Calculated properties

## PbZrO3 in Amm2, -1.6% biaxial strain in the (010) plane
r²SCAN results
unit cell dimension a: 4.071 Å
b-axis length: 5.969 Å
cell parameter along the c axis: 5.926 Å
density: 7.989 g/cm³
average nearest-neighbor distance: 2.093 Å
minimum first-shell distance around Zr: 2.020 Å
expt.: PbZrO3 (Amm2): a = 4.134, b = 5.89, c = 5.897 Å (diffraction, on the paper's own axes); unstrained PbZrO3 (Pbam): density = 8.3 g/cm³

## h-boron nitride in P6$_3$/mmc, #194
LDA results
computed energy gap: 3.41 eV
expt.: band gap = 5.95 eV (hexagonal, single crystal, direct)

## Cd$_5$SeTe$_4$ in R3m, #160
GGA-PBE results
remark: without LO-TO splitting
top zone-centre optical mode: 175 cm^-1

## InGaAlAs$_3$ in Cm, #8, +1% axial strain along [001] at fixed cross-section
GGA-PBEsol results
computed energy gap: 0.44 eV

## Ti$_2$NbVO$_8$ in Pmmm, #47
GGA-PBE results
mean density of states in a window of roughly ±0.4 eV centred on E$_F$: 0.404 states/eV per atom
spin polarization P close to the Fermi level: 63.87 %
largest local magnetic moment (spin contribution): 1.254 Bohr magnetons

## HfTi2SiO8 in Pm
GW (G0W0@PBE) results
computed energy gap: 3.52 eV

## VCrCl6, sheet, +0.5% uniaxial strain in its plane, at right angles to a shortest lattice vector
GGA-PBE results
electron affinity (EA): 5.90 eV

## InSb$_3$Te$_6$, sheet
GGA-PBEsol results
computed energy gap: 0.24 eV

## TaNb$_7$P$_8$ in P2/m, #10
MACE-MPA-0 (machine-learned potential) results
K$_0$: 117 GPa

## B2 AuZn in Pm-3m, -2.4% biaxial strain in the (001) plane
PBEsol+SOC results
mean density of states in a window of roughly ±0.2 eV centred on E$_F$: 0.234 states/eV per atom
average Fermi velocity: 14.82 10⁵ m/s

## FeMo in Pm$\bar{3}$m, #221
GGA-PBE results
density: 9.258 g/cm³
average nearest-neighbor distance: 2.605 Å
unit cell dimension a: 3.008 Å
⟨d⟩ from the Fe site to its 8 NNs: 2.605 Å
expt.: FeMo (P42/mnm): density = 9 g/cm³

## AuCu3-type YSn3 in Pm-3m, -2.4% uniaxial strain along [111]
r²SCAN results
remark: without LO-TO splitting
top zone-centre optical mode: 157 cm^-1

## In2AlP2As in P3m1, -3% biaxial strain in the (0001) plane
GFN1-xTB (tight binding) results
volume per atom: 23.7 Å3/atom

## Ge$_2$SSe in P2$_1$/m, #11
GGA-PBE results
conduction-band effective mass: 0.25 m₀

## HfTiSi$_4$ in Amm2, #38, (001) in-plane biaxial strain of -1.5%
PET-OMat-S (machine-learned potential) results
energy relative to the unstrained structure: 6.475 meV atom⁻¹
mean in-plane normal stress in the tension-positive convention: -4.609 GPa

## Hf$_4$S$_3$Te$_3$Se$_2$, sheet, ε$_{biax}$ = -2% in plane
GGA-PBEsol results
remark: doubtful
E$_{vac}$ − E$_F$: 5.06 eV